monoclinic Ba₂VO(PO₄)₂·H₂O in Cm; r2SCAN+U; calculated direct band gap: 2.63 eV
orthorhombic VNiSi in Pnma, NM calculation; DFT-r2SCAN; bulk elastic modulus: 214 GPa
AlPO4 in C2/m; r2SCAN+rVV10; ρ: 2.36 g/cm^3; atomization energy per atom: 5.97 eV atom⁻¹ [observed: AlPO4 (trigonal, P3121): density 2.56 g/cm³ (single crystal, 298 K)]
CsGaS₂-mC16; vdW-DF3-opt2; ρ: 3.69 g/cm^3; E_hull (compound itself excluded from the hull): -46 meV per atom
alarsite (AlAsO₄); DFT-r2SCAN; calculated direct band gap: 5.09 eV
Mg3Cr2Tc3O12 in R3; r2SCAN+U; E_f: -2.28 eV atom⁻¹
monoclinic U₉B₂N₉ in C2/m; DFT-r2SCAN; calculated band-gap energy: 0.00 eV
monoclinic Na₂CrO₃ in C2/m; r2SCAN+U; ρ: 3.86 g/cm^3
tetragonal VMnFe₄Si₂ in I4₁/amd; DFT-PBE; average volume per atom: 11.0 Å^3/atom
orthorhombic EuIBr in Pnma; r2SCAN+rVV10; average volume per atom: 31.9 Å^3/atom [observed: volume 32.41 Å³/atom (293 K, diffraction)]
Rb2Mn3Se4 in Ibam; DFT-PBE; largest local moment: 3.94 μ_B; magnetization: 0.00 T; energy gain of the FM state over the most stable alternative spin configuration: -403 meV per magnetic atom
monoclinic Li₄UZrN₄ in C2/m; DFT-r2SCAN; E_f: -1.20 eV atom⁻¹
hexagonal Cs₂CaYBr₆ in P6̄m2; r2SCAN+rVV10; E_f: -2.10 eV atom⁻¹
rhombohedral HgMoF₆ in R3̄; r2SCAN+U; ρ: 5.68 g/cm^3; E_hull (compound itself excluded from the hull): 11 meV per atom
orthorhombic GdYbLuO₄ in Cmc2₁; DFT-r2SCAN; E_f: -3.55 eV atom⁻¹
monoclinic AgBi₂Se₃Cl in P2₁/m; r2SCAN+rVV10; bulk elastic modulus: 50 GPa
rhombohedral Ni₃MnFe₂O₈ in R3̄m; DFT-r2SCAN; largest local moment: 3.50 μ_B; magnetization: 0.08 T; energy gain of the FM state over the most stable alternative spin configuration: -211 meV per magnetic atom
monoclinic BaMn₂H₂ in C2/m; DFT-r2SCAN; average volume per atom: 17.9 Å^3/atom
CuGaO3 in R-3; DFT-r2SCAN; ρ: 6.28 g/cm^3; atomization energy per atom: 4.33 eV atom⁻¹
rhombohedral Rb₂BaOsO₆ in R3̄; DFT-HSE06; calculated direct band gap: 2.23 eV
orthorhombic NbCuAl in Imma; DFT-r2SCAN; E_f: -0.36 eV atom⁻¹
orthorhombic AgHgTeI in Pmma; r2SCAN+rVV10; magnetic moment: 0.00 μB/atom
orthorhombic CsCr₂F₆ in Imma; DFT-HSE06; average volume per atom: 16.4 Å^3/atom
rhombohedral Li₃MgNi₄O₈ in R3̄m; DFT-r2SCAN; average volume per atom: 8.6 Å^3/atom